rhombohedral Al2 B1 In1 P4 in R3m by DFT (LDA) => volume 19 Å³ per atom
tetragonal Ag1 Ni1 Ti4 in P4/mmm by PET-OMat-S (machine-learned potential) (remark: without LO-TO splitting) => highest zone-center phonon 307 cm⁻¹
orthorhombic platinum monosilicide, +2.25% shear strain between [010] and [100] by DFT (PBEsol) (remark: without LO-TO splitting) => highest zone-center phonon 405 cm⁻¹
Sn2SiGe2 in Imm2 by r2SCAN+rVV10 => formation energy 0.1 eV per atom
NaInS in Cmcm by hybrid DFT (HSE06) => volume 25 Å³ per atom
AuN2Te in P-1 by r2SCAN+D3(BJ) => lattice constant a 3.946 Å, lattice constant b 6.493 Å, density 5.609 g/cm³, mean distance to the nearest neighbour 1.845 Å, mean distance from Au to its 2 nearest neighbours 2.619 Å
Ca2Ag3La in P4/mmm, on the lattice of Ca2Mg3La by SCAN+rVV10 => calculated band gap 0.0 eV
alpha-rhombohedral elemental boron, at 7.5 GPa by DFT (LDA) => volume 7 Å³ per atom; vs lab value: B (R-3m) at ambient pressure: volume = 7.32 Å³/atom (diffraction)
orthorhombic Al4 As3 P1 in Pmm2, -4.5% uniaxial strain along [001] by GW (G0W0 from r2SCAN) => calculated band gap 1.9 eV
tetragonal Cu3 In1 in I4/mmm, on the lattice of Cu3Al by DFT (r2SCAN) (remark: without LO-TO splitting) => highest zone-center phonon 277 cm⁻¹
Ga5P4Sb in I-4 by DFT (r2SCAN) => density 4.543 g/cm³, mean distance to the nearest neighbour 2.389 Å, lattice constant a 8.820 Å, lattice constant c 5.584 Å, mean distance from the Ga site to its 4 nearest neighbours 2.420 Å
rhombohedral Cl6 K1 Re1 in R-3 by r2SCAN+D3(BJ)-ATM => formation energy -1.3 eV per atom
ZnHg3TeSe3 in Cm by DFT (r2SCAN) => density 7.369 g/cm³, mean distance to the nearest neighbour 2.563 Å, lattice constant a 8.732 Å, lattice constant b 8.685 Å, lattice constant c 7.496 Å, β of the conventional cell 125.1 °
rhombohedral Au6 Nb2 Ta1 in R-3m by BEEF-vdW => formation energy 0.0 eV per atom
tetragonal Cu6 Mo1 Nb1 in P4/mmm by DFT (PBEsol) => volume 13 Å³ per atom
Ca6ZrSe8 in Fm-3m, -2.4% biaxial strain in the (111) plane by hybrid DFT (HSE06) => calculated smallest direct gap 2.383 eV